MACE-MPA-0 (machine-learned potential) predicts that hafnium sulfide (Hf2S) (space group P6_3/mmc, hexagonal) (-0.8% uniaxial strain along [1-100]) has a mean atomic volume of 19.5 A^3/atom.
Experimentally, unstrained V (Im-3m) has a volume of 13.88 Å³/atom (diffraction). HSE06 predicts that body-centered cubic V (+1.5% uniaxial strain along [111]) has a mean atomic volume of 13.0 A^3/atom.
PBEsol predicts that AlMgNO (space group Pmc2_1, orthorhombic) has a mean atomic volume of 11.2 A^3/atom.
As measured, RhBi2 (P21/c) has a volume of 24.14 Å³/atom (diffraction). TM gives RhBi2 intermetallic (space group C2/m, monoclinic) a mean atomic volume of 24.5 A^3/atom.
PET-MAD-S 1.6 (machine-learned potential) gives Ir4MgZnAl2 intermetallic (space group I4/mmm, tetragonal) a mean atomic volume of 13.6 A^3/atom.
r2SCAN predicts that scandium niobium nitride (ScNbN2) (space group P3m1, trigonal) has a mean atomic volume of 11.0 A^3/atom.
PBEsol predicts that ZrV2WN2 (space group Pmma) has a mean atomic volume of 11.6 A^3/atom.
OFR2 predicts that indium aluminum carbide (InAl2C) (space group P6_3/mmc, hexagonal) (at 4 GPa) has a mean atomic volume of 14.2 A^3/atom.
PBEsol gives Ga5BP4Sb2 (space group P3m1, trigonal) a mean atomic volume of 21.1 A^3/atom.
r2SCAN predicts that zirconium titanium vanadium nitride (ZrTiVN3) (space group P-3m1, trigonal) (P-3m1 order with 33% unlike pairs) has a mean atomic volume of 10.1 A^3/atom.
r2SCAN predicts that Y2Ni3ZnGe4 (space group P-4m2) (at 8 GPa) has a mean atomic volume of 15.3 A^3/atom.
In experiments on AlSb (F-43m), the volume is 28.86 Å³/atom (diffraction). PBEsol gives AlSb (space group F-43m) a mean atomic volume of 29.2 A^3/atom.
PBEsol predicts that Al3BP3Sb (space group Amm2, orthorhombic) has a mean atomic volume of 19.9 A^3/atom.
r2SCAN gives Al6AsP5 (space group Cm, monoclinic) (+1% uniaxial strain along [001]) a mean atomic volume of 21.0 A^3/atom.
PBEsol gives scandium bismuth iron oxide (ScBiFe2O6) (space group R3, rhombohedral) (no spin) a mean atomic volume of 10.2 A^3/atom.
N12 predicts that PbGe3Si14C2 (space group Pm, monoclinic) has a mean atomic volume of 18.7 A^3/atom.
r2SCAN predicts that RhSnTe (space group P21/c) has a mean atomic volume of 22.6 A^3/atom.
rVV10 predicts that tantalum platinum sulfide (TaPtS4) (space group P2/m, monoclinic) (at 1 GPa) has a mean atomic volume of 20.0 A^3/atom.
rev-vdW-DF2 predicts that Pt2TiS3Se3 (space group Cm, monoclinic) has a mean atomic volume of 20.4 A^3/atom.
r2SCAN gives Mg4IrPtAl2 (space group P-6m2) (at 4 GPa) a mean atomic volume of 16.9 A^3/atom.
When NaTaO3 (Pnma) is measured, the volume is 12.54 Å³/atom (diffraction). MACE-MPA-0+D3(BJ) (machine-learned potential) predicts that tetragonal NaTaO3 (space group P4/mbm) has a mean atomic volume of 12.0 A^3/atom.
r2SCAN predicts that SrAg2Pt intermetallic (space group Cmcm, orthorhombic) has a mean atomic volume of 22.1 A^3/atom.
r2SCAN+rVV10 predicts that VNi2Zn3 intermetallic (space group P4/mmm, tetragonal) has a mean atomic volume of 12.0 A^3/atom.
r2SCAN gives Cu2AuGeTe4 (space group Ama2, orthorhombic) a mean atomic volume of 27.5 A^3/atom.